Computed values

formula, symmetry, case, functional, remark, result, experiment
Cd3 Mg1 Te4, "I-42m, #121", -0.75% biaxial strain in the (110) plane, HSE06, -, calculated Eg (direct) 1.931 eV; hole effective mass (harmonic mean over directions) 0.278 m₀; strain energy per atom 0.933 meV per atom; ⟨σ∥⟩ (tension positive) -0.486 GPa, -
Be2CdHgSe4, I-42m, -, HSE06, -, calculated Eg (direct) 1.985 eV; hole effective mass (harmonic mean over directions) 0.299 m₀, -
Cd1 Pb4 S4 Te1, "I4/m, #87", -, PBEsol, -, calculated Eg (direct) 0.770 eV, -
Ba2 O6 Sc1 Ta1, "P4/mmm, #123", -0.5% uniaxial strain along [001], PBE0, -, calculated Eg (direct) 3.249 eV, "unstrained Ba2 O6 Sc1 Ta1 (Fm-3m): band gap = 4.66 eV (powder, diffuse reflectance)"
Ge1 S1 Se3 Sn1, "P21/m, #11", +1.5% biaxial strain in the (100) plane, B1WC, -, calculated Eg (direct) 1.212 eV, -
C28H20F4N6, "P21/m, #11", at 3 GPa, HSE06+D3(BJ), -, calculated Eg (direct) 0.247 eV, C28H20F4N6 (P21/m) at ambient pressure: optical gap = 0.81 eV (optical charge-transfer band)
C2 N2 S3, "Pnma, #62", at 4 GPa, HSE06+D3, -, calculated Eg (direct) 3.659 eV, -
C1 Cl1 N1, "I4mm, #107", at 6 GPa, HSE06+D3, -, calculated Eg (direct) 5.660 eV, -
Pt1 S3 Se1 Zr1, "Pm, #6", -, HSE06, -, calculated Eg (direct) 1.646 eV, -
C16H4F6As2S2, "P-1, #2", -, HSE06+D3, -, calculated Eg (direct) 2.154 eV, -
Ag2 Se3 Si1, "Cc, #9", -, TASK, -, calculated Eg (direct) 2.393 eV, -
Be1 Cd3 S10 Zn6, "Pm, #6", -, r2SCAN, -, calculated Eg (direct) 2.115 eV, -
MgZn2O3, P3m1, -, HSE06, -, calculated Eg (direct) 2.808 eV, "MgZn2O3 (alloy, P63mc): band gap = 3.99 eV (film, optical transmission)"
Pb2STe, I-42d, -, HSE06, -, calculated Eg (direct) 1.089 eV, -
HgAl2Po4, I-4, +1% biaxial strain in the (001) plane, HSE12s, -, calculated Eg (direct) 0.868 eV, -
C6H9N3Te2, "P21, #4", -, HSE06+D3, -, calculated Eg (direct) 2.231 eV, -
Br6 Pb1 Pd1, "R-3m, #166", on the lattice of PdPbCl6, HSE06, -, calculated Eg (direct) 0.331 eV, -
Hg2Zn6SeSTe6, Cm, -, evGW0@r2SCAN, -, calculated Eg (direct) 1.133 eV, -
Pb4 S5 Sn1, "R-3m, #166", +4.5% shear strain between [11-20] and [1-100], GW (G0W0 from r2SCAN), doubtful: the gap is so narrow that the bands may be crossed or inverted, calculated Eg (direct) 0.378 eV, -
C6 Cl4 F8 N2 O6, "P-1, #2", -, r2SCAN, -, calculated Eg (direct) 4.050 eV, -
C4H15B11Br6Ge, "P-1, #2", -, r2SCAN+D3(BJ), -, calculated Eg (direct) 4.129 eV, -
C14H10N4O4, "P-1, #2", at 1.5 GPa, LDA, -, calculated Eg (direct) 2.385 eV, -
Ba2 Pb1 Te3, "P-3m1, #164", +1% biaxial strain in the (0001) plane, PBE0-1/3, -, calculated Eg (direct) 3.262 eV, -
Ag1 In1 Se2, "R-3m, #166", -, HISS, doubtful, calculated Eg (direct) 0.687 eV, "Ag1 In1 Se2 (chalcopyrite, I-42d): band gap = 1.24 eV"
F3 H1 Li4, "Pm-3m, #221", -, B1WC, -, calculated Eg (direct) 8.405 eV, -
scheelite-type BaWO4, I41/a, -0.75% biaxial strain in the (001) plane, LDA, -, calculated Eg (direct) 4.622 eV, -
Hg4 Mg2 Pb1 Se7, "R3m, #160", at 4 GPa, r2SCAN, -, calculated Eg (direct) 0.297 eV, -
β-Y2NCl3, -, -1.2% uniaxial strain along [010], LDA, -, calculated Eg (direct) 2.515 eV, -
Cr1 O6 Zn3, "R3, #146", -, HSE06, -, calculated Eg (direct) 1.576 eV; median optical excitation energy 4.040 eV, -
O3 S1 Zn4, "I-42m, #121", "+1.6% uniaxial strain along [110], other dimensions held", HSE06, -, calculated Eg (direct) 2.254 eV; hole effective mass (harmonic mean over directions) 0.594 m₀; strain energy per atom 1.923 meV per atom; σ_uniaxial (tensile > 0) 3.005 GPa, -
Cl1 F6 K1, "R-3m, #166", +1.6% biaxial strain in the (11-20) plane, HSE06, -, calculated Eg (direct) 4.558 eV; strain energy per atom 0.083 meV per atom; ⟨σ∥⟩ (tension positive) 0.427 GPa, -
K1 O1, "Cmce, #64", -, B1WC, -, calculated Eg (direct) 3.932 eV, -